{"formula": "WVSiGe3", "sg": "Cm, monoclinic", "xc": "HSE06 hybrid DFT", "computed band gap [eV]": 0.00}
{"formula": "Pb2Cd2SSe3", "sg": "Pm", "xc": "HSE06 hybrid DFT", "computed band gap [eV]": 1.04}
{"formula": "NbAl7", "sg": "Fm-3m, cubic", "xc": "HSE06 hybrid DFT", "computed band gap [eV]": 0.00}
{"formula": "YIn2GaN4", "sg": "P-42m, tetragonal", "xc": "RS-DDH", "computed band gap [eV]": 1.66}
{"formula": "ordered Sr0.8Ba0.2O", "sg": "I4/mmm, tetragonal", "xc": "r²SCAN0+SOC", "computed band gap [eV]": 4.52}
{"formula": "ordered Sr0.5Ca1.5Si0.5Ge0.5O4", "sg": "C2, monoclinic", "xc": "HISS", "computed band gap [eV]": 6.56}
{"formula": "V3Mo3Ge2", "sg": "R32", "xc": "AM05", "computed band gap [eV]": 0.00}
{"formula": "CuHg2AlSe4", "sg": "I-4, tetragonal", "case": "lattice parameters set to CuHg2AlS4 values", "xc": "evGW@r²SCAN", "computed band gap [eV]": 0.90}
{"formula": "ordered Cd0.25Hg0.5Mg0.25Te", "sg": "I-4, tetragonal", "xc": "r2SCAN meta-GGA", "computed band gap [eV]": 0.80}
{"formula": "ordered Sc0.75In0.125Ga0.125N", "sg": "R3m, rhombohedral", "xc": "HSE06 hybrid DFT", "computed band gap [eV]": 1.43}
{"formula": "ordered GaTe0.5Se0.5", "sg": "R3m, rhombohedral", "case": "(0001) in-plane biaxial strain of +1.5%", "xc": "HSE03", "computed band gap [eV]": 0.88, "observed": "GaTe0.5Se0.5 (alloy, monoclinic, C2/m): band gap = 1.8 eV (nanostructure, photoluminescence)"}
{"formula": "Ta2TiW5", "sg": "Pmm2, orthorhombic", "xc": "HSE06 hybrid DFT", "computed band gap [eV]": 0.00}
{"formula": "ordered In0.5Ga0.5S0.5Te0.25Se0.25", "sg": "Pm, monoclinic", "xc": "HSE06 hybrid DFT", "computed band gap [eV]": 1.73}
{"formula": "NaIn2GaCl4", "sg": "P2/m, monoclinic", "xc": "HSE06 hybrid DFT", "computed band gap [eV]": 1.95}
{"formula": "PdPtH6", "sg": "R-3, rhombohedral", "xc": "DFT-LDA", "computed band gap [eV]": 0.00}
{"formula": "LuMo5", "sg": "P4/mmm, tetragonal", "case": "under uniaxial strain of -1% in the [100] direction", "xc": "WC", "computed band gap [eV]": 0.00}
{"formula": "In2Ga2NSb3", "sg": "P3m1, trigonal", "xc": "HSEsol", "computed band gap [eV]": 0.00}
{"formula": "B2Al4N5P", "sg": "P3m1, trigonal", "xc": "HSE06 hybrid DFT", "computed band gap [eV]": 0.00}
{"formula": "Li3ReO4", "sg": "I-42m", "case": "at 10 GPa", "xc": "r2SCAN meta-GGA", "computed band gap [eV]": 0.59}
{"formula": "zinc-blende cadmium(II) sulfide", "sg": "F-43m, cubic", "case": "(111) in-plane biaxial strain of +3%", "xc": "DFT-LDA", "computed band gap [eV]": 0.57, "observed": "unstrained CdS (sphalerite, F-43m): band gap = 2.42 eV (298 K)"}
{"formula": "Al3BP4", "sg": "Pmm2, orthorhombic", "xc": "rMGGAC", "computed band gap [eV]": 1.62}
{"formula": "aluminum antimonide", "sg": "F-43m, cubic", "case": "[110], [001] shear strain component = +0.75%", "xc": "GW (G0W0@r²SCAN)", "computed band gap [eV]": 1.88, "observed": "unstrained AlSb (zincblende, F-43m): band gap = 1.6 eV (0 K)"}
{"formula": "HfGa2", "sg": "Cmcm, orthorhombic", "xc": "BEEF-vdW", "computed band gap [eV]": 0.00}
{"formula": "MgZr6Al", "sg": "P4/mmm", "xc": "WC", "computed band gap [eV]": 0.00}
{"formula": "CdInGaTe2S2", "sg": "P1", "xc": "r2SCAN meta-GGA", "computed band gap [eV]": 1.52}
{"formula": "Cs2SrGe2Se2S2", "sg": "C2/m, monoclinic", "case": "lattice parameters set to Cs2SrSn2Se2S2 values", "xc": "DD-PBE0", "computed band gap [eV]": 1.98}
{"formula": "ordered Mg0.5Hg0.5S", "sg": "I-42d, tetragonal", "xc": "MS2", "computed band gap [eV]": 1.62}
{"formula": "Cs2P2SO5", "sg": "Imm2", "xc": "HSE06 hybrid DFT", "computed band gap [eV]": 5.52}
{"formula": "Ca2PdAu", "sg": "Fm-3m, cubic", "case": "(110) in-plane biaxial strain of -1%", "xc": "HSE06 hybrid DFT", "computed band gap [eV]": 0.00}
{"formula": "cubic pyrochlore calcium pyrotantalate", "case": "at 2.5 GPa", "xc": "GAM", "computed band gap [eV]": 2.28}
{"formula": "Y2PdZnO6", "sg": "R-3, rhombohedral", "xc": "HSE06 hybrid DFT", "computed band gap [eV]": 3.40}
{"formula": "ZrIrPtAu", "sg": "Pmmm, orthorhombic", "xc": "HSE06 hybrid DFT", "computed band gap [eV]": 0.00}